Simulation summary

Within PBEsol, HfZrGe2O8 (I-4m2, tetragonal) (biaxial ε∥ = +0.8%, (100) plane) (remark: without LO-TO splitting) is found to have a highest optical phonon frequency at Γ of 874 cm-1.
Within LDA, Pd3In2Ge (P6/mmm) is found to have a formation energy per atom of -0.4 eV atom⁻¹.
barium fluosilicate (BaSiF6) (R-3, rhombohedral) was studied in r2SCAN, where its static dielectric constant ε0 equals 9.
Mg3Y (Pm-3m) was studied in HSEsol, where its electronic DOS in a window of about ±0.2 eV centered on the Fermi energy equals 0.673 states/eV per atom and its average electron speed at the Fermi level equals 5.839 10⁵ m/s.
Within PBEsol, Sb2OSeS (P1) is found to have a min. optical phonon freq. at Γ (imag. as negative) of 29.52 cm-1.
NbPt2 (Immm, orthorhombic) (+3% strain applied along the [010] axis) was studied in HISS, where its min. optical phonon freq. at Γ (imag. as negative) equals 103.4 cm-1.
InSn (P63/mmc, hexagonal) was studied in PBEsol, where its average volume per atom equals 28 Å³ per atom.
Within r²SCAN+rVV10, HfZrPtSe6 (P3m1) (+0.5% biaxial strain in the (0001) plane) is found to have an average volume per atom of 24 Å³ per atom.
Within PET-OMat-S (machine-learned potential), ordered In0.5Al0.5S (C2/c, monoclinic) is found to have a Hill shear modulus of 6.66 GPa, a VRH Young's modulus of 17.40 GPa, a Poisson's ratio from the Hill-averaged bulk and shear moduli of 0.307, a longitudinal sound speed in the polycrystalline material of 2.708 km s⁻¹, a transverse acoustic velocity vT in polycrystalline form of 1.429 km s⁻¹ and a Debye characteristic temperature from elastic data of 160.1 K.
LaYPt2 (Amm2, orthorhombic) (biaxial ε∥ = -0.8%, (001) plane) was studied in MACE-MPA-0 (machine-learned potential), where its E_strain equals 1.117 meV per atom and its mean in-plane stress σ∥ (positive = tensile) equals -0.935 GPa.
Within HSE03, HfZr2 (P6/mmm) (-1% biaxial strain in the (0001) plane) is found to have an electronic DOS in a window of about ±0.2 eV centered on the Fermi energy of 0.566 states/eV per atom, an average electron speed at the Fermi level of 3.803 10⁵ m/s, an E_strain of 3.461 meV per atom and a mean in-plane stress σ∥ (positive = tensile) of -2.524 GPa.
Within r2SCAN, CuGaC4P3N (R3m) is found to have a formation energy per atom of 0.8 eV atom⁻¹.
Within PBEsol, Cs2CaCd2S4 (C2/m, monoclinic) (-1.2% strain applied along the [100] axis) (remark: without LO-TO splitting) is found to have a highest optical phonon frequency at Γ of 295 cm-1.
Within PBEsol, Rh2CuAl (P4/mmm, tetragonal) is found to have a K0 of 218 GPa.
Within r2SCAN, ordered TiGe0.5Si0.5 (Amm2, orthorhombic) is found to have a λ of 0.173 and an electronic mean free path ℓ at room temperature of 11.67 nm.
Ba2LaRuO6 (P-1) (at 16 GPa) was studied in vdW-DF-cx (remark: not the ground state), where its maximum spin magnetic moment on a single atom equals 1.773 μB. Experimentally, Ba2LaRuO6 (P-1) at ambient pressure has an ordered moment of 1.96 μB (powder, for Ru, neutron diffraction).
Within r2SCAN, BaSr2TiSn2O9 (P3m1, trigonal) is found to have an a-axis length of 5.710 Å, a c lattice constant of 6.982 Å, a calculated density of 6.249 g/cm3 and an average nearest-neighbor distance of 2.158 Å.
Within HSE06, Sc3SeP2 (Immm, orthorhombic) is found to have an electronic DOS in a window of about ±0.2 eV centered on the Fermi energy of 0.235 states/eV per atom, a Hill shear modulus of 71.03 GPa, a VRH Young's modulus of 172.3 GPa, a Poisson's ratio from the Hill-averaged bulk and shear moduli of 0.213, a longitudinal sound speed in the polycrystalline material of 6.981 km s⁻¹ and a transverse acoustic velocity vT in polycrystalline form of 4.215 km s⁻¹.
Cs2Rb4OTe2 (C2/m) was studied in LDA (VWN), where its effective mass of electrons equals 0.24 m_e.
GaAl3N3Sb (P3m1, trigonal) was studied in r²SCAN+rVV10 (remark: without LO-TO splitting), where its highest optical phonon frequency at Γ equals 786 cm-1.
GaAl2PAs2 (Imm2, orthorhombic) was studied in MN12-SX, where its calculated lowest direct band-gap energy E_dir equals 2.487 eV.
Ba3As2P4N8O6 (P-1, triclinic) was studied in HSE06, where its calculated lowest direct band-gap energy E_dir equals 5.351 eV.
Within PBEsol, B19 MoPt (-0.5% strain applied along the [001] axis) is found to have a min. optical phonon freq. at Γ (imag. as negative) of 98.35 cm-1.
Within HSE06, MgCd2BeSSe3 (Pm, monoclinic) is found to have a calculated lowest direct band-gap energy E_dir of 2.103 eV.
Within HSE06, Pd2CuSn2 (P-3m1) is found to have an electronic DOS in a window of about ±0.2 eV centered on the Fermi energy of 0.250 states/eV per atom.
Within PET-OMat-S (machine-learned potential), V2CoSi2 (Immm) (remark: without LO-TO splitting) is found to have a highest optical phonon frequency at Γ of 542 cm-1.
Within r²SCAN+D3(BJ), Y3C2 (R-3m, rhombohedral) (remark: without LO-TO splitting) is found to have a highest optical phonon frequency at Γ of 550 cm-1.
Within HSE06, RuIn3 (P42/mnm, tetragonal) (biaxial ε∥ = +1.2%, (110) plane) is found to have a calculated E_gap of 0.6 eV.
Ta3W3Li4 (Amm2, orthorhombic) was studied in LDA (VWN), where its electronic DOS in a window of about ±0.4 eV centered on the Fermi energy equals 0.830 states/eV per atom.
ordered GaP0.6Sb0.4 (R3m, rhombohedral) was studied in PBEsol, where its Hill shear modulus equals 38.42 GPa, its VRH Young's modulus equals 96.60 GPa, its stiffness matrix element C11 equals 120.8 GPa, its stiffness matrix element C12 equals 42.41 GPa, its stiffness matrix element C13 equals 32.81 GPa and its stiffness matrix element C33 equals 139.3 GPa.
LaCaSi4 (I-4m2, tetragonal) was studied in r2SCAN, where its formation energy per atom equals -0.6 eV atom⁻¹.
ordered Sn0.5Si0.5O2 (C2221, orthorhombic) was studied in r2SCAN (remark: doubtful), where its hole effective mass (harmonic mean over directions) equals 3.936 m_e.